Simulation summary

Ti [P6/mmm], +1.5% uniaxial strain along [0001] by DFT-LDA => mean density of states in a window of roughly ±0.2 eV centred on EF 1.049 states/eV per atom, Fermi velocity averaged over the Fermi surface 2.311 10⁵ m/s, E_strain 2.427 meV atom⁻¹, uniaxial stress (tension positive) 3.368 GPa
FeCo2PdN [P4/mmm], +1.12% shear strain between [110] and [001] by PBEsol+DMFT => largest long-lived d-shell local moment in the paramagnetic state 2.515 μB, largest equal-time local magnetic moment of any d shell 2.761 μB
SrCa5O6 [C2/m], -1.5% biaxial strain in the (001) plane, other dimensions held by r2SCAN meta-GGA => lowest optical-branch frequency at the BZ center (negative for an imaginary mode) 160.6 cm⁻¹, average high-frequency dielectric constant 3.543, directionally averaged long-wavelength refractive index 1.882
Sc2CS [I-42d] by PET-OMat-S+D3(BJ) (machine-learned potential) => E_form -1.07 eV/atom
Ir7Zn [Fm-3m] by GGA-PBEsol => polycrystalline longitudinal sound velocity 5.305 km/s, transverse acoustic velocity vT in polycrystalline form 2.943 km/s, Debye temperature derived from elastic moduli 405.3 K
TaWMo3 [I4mm] by HSE06 hybrid DFT => mean atomic volume 15.9 Å³/atom
Li2GeMoN4 [I-4], (001) plane strained biaxially by -1% by GGA-PBEsol => E_strain 0.758 meV atom⁻¹, average in-plane stress (tensile positive) -1.048 GPa
zirconium germanate [Cmmm], (001) plane strained biaxially by -0.75% by GGA-PBEsol (remark: without LO-TO splitting) => highest-frequency Γ mode without LO–TO splitting 795 cm⁻¹; vs measured: unstrained ZrGeO4 (I41/a): highest zone-centre phonon 802 cm⁻¹ (powder, Raman spectroscopy)
Ba3Sc4O9 [R3], on the lattice of Ba3Y4O9 by evGW@r2SCAN => calculated E_gap 5.66 eV
Cs4Na4PoTe3 [I4mm] by PET-MAD-S 1.6 (machine-learned potential) => mean atomic volume 40.6 Å³/atom
Rh2In3 [P-3m1] by HSE03 => mean atomic volume 19.1 Å³/atom
Mg2PtAg [Cmmm] by r2SCAN+SOC => mean atomic volume 16.5 Å³/atom